r2SCAN predicts that Ni2Ti2GeSi [R3m] (remark: without LO-TO splitting) has a maximum zone-center phonon frequency (no LO-TO splitting) of 349 cm⁻¹.

r2SCAN gives NaCl-type MgSe (+1.8% shear, axes [110] and [001]) (remark: without LO-TO splitting) a maximum zone-center phonon frequency (no LO-TO splitting) of 184 cm⁻¹.

r2SCAN predicts that Zn3PbS2Te2 [R3m] has a ΔE_f of -0.6 eV per atom.

PBEsol gives ordered SrS0.25Se0.75 [P4/mmm] a total (electronic + ionic) dielectric constant of 12.

r2SCAN+D3(BJ)-ATM gives B8 MgTe ((0001)-plane biaxial strain: +1.5%, cell clamped out of plane) (remark: without LO-TO splitting) a maximum zone-center phonon frequency (no LO-TO splitting) of 306 cm⁻¹.

HSE06 predicts that LaCsTe2 [R3m] (ε = +2.4% along [11-20], all other strain components zero) has a theoretical band gap of 2.4 eV.

PBEsol gives V4Cr2N3 [C2] (on the lattice of Nb2V4N3) an electronic DOS in a window of about ±0.2 eV centered on the Fermi energy of 0.948 states/eV per atom, a spin polarization near the Fermi level of 14.52 % and a maximum atom-resolved spin moment of 0.796 Bohr magnetons.

HSE06 gives BiCoS [Pmn2_1] a lowest zone-centre optic mode frequency (negative when imaginary) of 91.05 cm⁻¹.

GFN1-xTB (tight binding) predicts that SnGe4Si [Imm2] (at a pressure of 1.5 GPa) has a mean atomic volume of 25 Å3/atom.

PBEsol predicts that CdBa2TeO6 [R-3] (+1.2% biaxial strain parallel to (0001)) (remark: without LO-TO splitting) has a maximum zone-center phonon frequency (no LO-TO splitting) of 675 cm⁻¹. In experiments on unstrained CdBa2TeO6 (Fm-3m), the highest zone-centre phonon is 745 cm⁻¹ (powder, Raman).

PBEsol gives Bi2YLa [R-3m] an elastic modulus C13 of 44.21 GPa, an elastic modulus C33 of 79.19 GPa, an elastic modulus C44 of 46.79 GPa, a Poisson's ratio from the Hill-averaged bulk and shear moduli of 0.273, a v_L (polycrystal) of 3.423 km s⁻¹ and a speed of sound (shear waves, polycrystal) of 1.912 km s⁻¹.

PBEsol predicts that Cs3La2ScS6 [Cm] has a speed of sound (shear waves, polycrystal) of 2.194 km s⁻¹ and a Debye temperature from elastic wave velocities of 236.2 K.

r2SCAN predicts that Zn4YCa [Immm] has a ΔE_f of -0.4 eV per atom.

PBEsol gives Ag3Rb2FrSb2 [R-3m] a lowest zone-centre optic mode frequency (negative when imaginary) of 34.64 cm⁻¹.

PET-OMAD-S (machine-learned potential) gives MgCsRbBrCl3 [I4mm] a mean atomic volume of 30 Å3/atom.

LDA predicts that ordered Mg0.2Zn0.8O [I-4] has an elastic modulus C13 of 148.8 GPa, an elastic modulus C33 of 178.8 GPa, an elastic modulus C44 of 61.18 GPa, a Poisson's ratio from the Hill-averaged bulk and shear moduli of 0.399, a v_L (polycrystal) of 6.203 km s⁻¹ and a speed of sound (shear waves, polycrystal) of 2.548 km s⁻¹.